DFT results

Crystal; Symmetry; Case; measured; Theory; Remark; Theoretical band gap [eV]
PtZrSSe3; Pm, no. 6; ultrathin sheet, 3L; -; HSE06+D3; -; 0.86
Co2Mn(001); Cmcm, no. 63; 3.9 Å thick; -; PBEsol+DMFT; -; 0.00
ZnCaAs(010); C2/m, no. 12; 8.4 Å thick; -; DFT-LDA; -; 0.52
Nb2TiSi2(100); P4/mbm, no. 127; 10.0 Å thick; -; vdW-DF2; -; 0.00
MgTe(010); Pmmn, no. 59; 21.0 Å thick; bulk MgTe (F-43m): band gap = 3.67 eV (2 K); HSE; -; 3.21
Ga2Ca3O6(101); I4/mmm, no. 139; 3.7 Å thick; -; GGA-PBEsol; -; 2.18
NpCl3(0001); P63/m, no. 176; 6.3 Å thick; -; HSE; doubtful; 3.12
Zn2YGe2(110); Cmcm, no. 63; 7.8 Å thick; -; GGA-PBEsol; -; 0.00
Bi4Cd3SrK4; I-42m, no. 121; -; -; evGW0@r2SCAN; -; 0.48
Ga2S2Se; I41md, no. 109; -; -; r2SCAN+D3(BJ); -; 2.92
GaKTe2; C2/m, no. 12; -; -; WC; -; 0.00
ScIrO4; P21/c; -; -; HISS; doubtful; 0.22